Computed values

formula; space group; method; remark; highest phonon wavenumber at q = 0 (without LO–TO splitting) [1/cm]; measured
La3SiN4F; Pnma; r²SCANh; without LO-TO splitting; 867; -
RaLaGaTiO6; R3; r²SCANh; without LO-TO splitting; 740; -
Zn5Si3P6Te2; I-43m; r²SCANh; without LO-TO splitting; 465; -
BeAl3As3S; Pmn21; HSEsol; without LO-TO splitting; 532; -
HfGeC6; P63mc; r²SCAN; without LO-TO splitting; 1986; -
KRuO3; P63/mmc; r²SCAN; without LO-TO splitting; 775; -
Ba3SrSc2Ta2O12; P21/m; r²SCAN; without LO-TO splitting; 835; -
Li2MgTiO4; Pmn21; r²SCAN; without LO-TO splitting; 773; -
InPa3N6; Cmc21; r²SCANh; without LO-TO splitting; 707; -
SrGa2As2O; P63mc; r²SCANh; without LO-TO splitting; 659; -
InSb2S4I; C2/m; r²SCAN+rVV10; without LO-TO splitting; 295; -
NaReO4; P-1; r²SCANh; without LO-TO splitting; 1044; -
LuO(NO3); I-4; r²SCANh; without LO-TO splitting; 1563; -
Pb4PoTe3; Pm-3m; r²SCAN+rVV10; without LO-TO splitting; 75; -
Al2O3; Cmc21; r²SCAN; without LO-TO splitting; 1050; Al2O3 (corundum, R-3c): highest zone-centre phonon 751 cm⁻¹ (ceramic, Raman backscattering)
CsReO4; F-43m; PBE0; without LO-TO splitting; 1033; -
Sr8Be2GeSi5B4O28; P1; r²SCAN; without LO-TO splitting; 1428; -
YNb3O6; P6322; r²SCAN; without LO-TO splitting; 718; -
BiMgAlS4; P4/nnc; r²SCAN; without LO-TO splitting; 474; -
AgIrS2; R-3m; HSE06; without LO-TO splitting; 420; -
Bi3NbO7; P21; HSE06; without LO-TO splitting; 858; -
Ga2GeSi2As2Se2; P21; r²SCANh; without LO-TO splitting; 421; -
BS; R-3; r²SCAN; without LO-TO splitting; 1012; BS (rhombohedral layered r-BS, R-3m): highest zone-centre phonon 1041 cm⁻¹ (powder, Raman scattering)
MgBeGeSiN4; Pc; r²SCAN; without LO-TO splitting; 910; -